Calculated properties

tetragonal SrPbTi₂O₆ (P4/mmm) was studied in PBE, where its length of lattice vector a equals 3.954 Å, its c equals 7.915 Å, its D_calc equals 6.530 g/cm^3 and its mean nearest-neighbour distance equals 2.136 Å.
Within PBE+U, monoclinic Ni₃V₄O₆F₆ (C2) is found to have a length of lattice vector a of 10.51 Å, a b-axis length of 7.812 Å, a c of 7.912 Å and a conventional unit-cell parameter β of 129.0 degrees.
monoclinic MgZnCl₄ (C2/m) (-1.6% biaxial strain parallel to (100)) was studied in PBE+D3(BJ), where its length of lattice vector a equals 12.03 Å, its b-axis length equals 3.532 Å, its c equals 6.111 Å, its D_calc equals 3.004 g/cm^3, its mean nearest-neighbour distance equals 2.466 Å and its shortest Cl–neighbor distance in the first coordination shell equals 2.462 Å.
Within PBEsol, trigonal Cd₄SSeTe₂ (P3m1) (+1% [0001] uniaxial strain) is found to have a length of lattice vector a of 4.390 Å, a c of 14.54 Å, a D_calc of 5.585 g/cm^3, a mean nearest-neighbour distance of 2.664 Å, a shortest Cd–neighbor distance in the first coordination shell of 2.530 Å and a longest Cd–neighbour distance in the first coordination sphere of 2.822 Å.
Within PBE+D3(BJ), hexagonal AlBNP (P6̄m2) is found to have a length of lattice vector a of 3.157 Å, a c of 6.506 Å, a D_calc of 2.447 g/cm^3, a mean nearest-neighbour distance of 1.823 Å, a shortest N–neighbor distance in the first coordination shell of 1.823 Å and a longest N–neighbour distance in the first coordination sphere of 1.823 Å.
monoclinic HfCrAl (Pm) was studied in PBE, where its length of lattice vector a equals 5.130 Å, its b-axis length equals 8.493 Å, its c equals 5.136 Å and its conventional unit-cell parameter β equals 119.6 degrees.
orthorhombic Hf₃Zr (Pmm2) (-1.2% biaxial strain parallel to (010)) was studied in PBEsol, where its length of lattice vector a equals 3.131 Å, its b-axis length equals 5.070 Å, its c equals 5.416 Å, its D_calc equals 12.10 g/cm^3, its mean nearest-neighbour distance equals 3.110 Å and its shortest Hf–neighbor distance in the first coordination shell equals 3.108 Å.
Within PBE+D3(BJ), rhombohedral Bi₂Se₃ (R3̄m) (1.5 GPa) is found to have a length of lattice vector a of 4.108 Å, a c of 27.88 Å, a D_calc of 8.006 g/cm^3, a mean nearest-neighbour distance of 2.888 Å, a shortest Se–neighbor distance in the first coordination shell of 2.850 Å and a longest Se–neighbour distance in the first coordination sphere of 3.043 Å. In experiments on Bi2Se3 (R-3m) at ambient pressure, a = 4.14 Å and the density is 7.27 g/cm³ (solid at its melting point).
tetragonal PbBr₂ (P4₂/mnm) (+1% biaxial strain parallel to (001)) was studied in PBEsol, where its length of lattice vector a equals 7.120 Å, its c equals 4.458 Å, its D_calc equals 5.393 g/cm^3, its mean nearest-neighbour distance equals 3.008 Å, its shortest Br–neighbor distance in the first coordination shell equals 3.008 Å and its longest Br–neighbour distance in the first coordination sphere equals 3.015 Å. Experimentally, unstrained PbBr2 (Pnma) has a density of 6.66 g/cm³.
Within PBE, rhombohedral Si₂CGe (R3m) (+1.6% biaxial strain parallel to (0001)) is found to have a length of lattice vector a of 3.503 Å, a D_calc of 3.718 g/cm^3, a mean nearest-neighbour distance of 2.053 Å, a shortest Si–neighbor distance in the first coordination shell of 1.914 Å and a longest Si–neighbour distance in the first coordination sphere of 2.093 Å.
Within rev-vdW-DF2, WMo3Se4Te4 (Pm) is found to have a length of lattice vector a of 5.916 Å, a b-axis length of 3.420 Å, a c of 13.63 Å, a D_calc of 7.813 g/cm^3, a mean nearest-neighbour distance of 2.605 Å and a conventional unit-cell parameter β of 90.02 degrees.
hexagonal HfNi₂Sb (P6₃/mmc) was studied in PBE, where its length of lattice vector a equals 4.217 Å, its c equals 8.268 Å, its D_calc equals 10.89 g/cm^3, its mean nearest-neighbour distance equals 2.591 Å, its shortest Hf–neighbor distance in the first coordination shell equals 2.743 Å and its longest Hf–neighbour distance in the first coordination sphere equals 3.194 Å.
Within PBEsol, orthorhombic ZrGe₂ (Cmcm) (+1.2% [100] uniaxial strain) is found to have a length of lattice vector a of 3.838 Å, a b-axis length of 14.82 Å, a c of 3.757 Å, a D_calc of 7.348 g/cm^3, a mean nearest-neighbour distance of 2.682 Å and a shortest Zr–neighbor distance in the first coordination shell of 2.763 Å. Measurements on ZrGe2 (Cmcm) find a = 3.789, b = 14.975, c = 3.761 Å (diffraction, on the paper's own axes).
cubic Ba₂TiRuO₆ (Fm3̄m) was studied in PBE, where its length of lattice vector a equals 8.047 Å, its D_calc equals 6.624 g/cm^3, its mean nearest-neighbour distance equals 2.172 Å, its shortest Ba–neighbor distance in the first coordination shell equals 2.845 Å and its longest Ba–neighbour distance in the first coordination sphere equals 2.845 Å.
hexagonal Ca₃FeN₃ (P6₃/m) (+1% biaxial strain parallel to (0001)) was studied in PBEsol, where its length of lattice vector a equals 7.178 Å, its c equals 4.907 Å, its D_calc equals 3.308 g/cm^3, its mean nearest-neighbour distance equals 2.053 Å, its shortest Ca–neighbor distance in the first coordination shell equals 2.457 Å and its longest Ca–neighbour distance in the first coordination sphere equals 2.608 Å.
rutile MnF₂ was studied in PBEsol, where its length of lattice vector a equals 4.875 Å, its c equals 3.294 Å, its D_calc equals 3.942 g/cm^3 and its mean nearest-neighbour distance equals 2.092 Å. Experiment gives it a = 4.87, c = 3.28 Å (rutile) and a density of 4 g/cm³.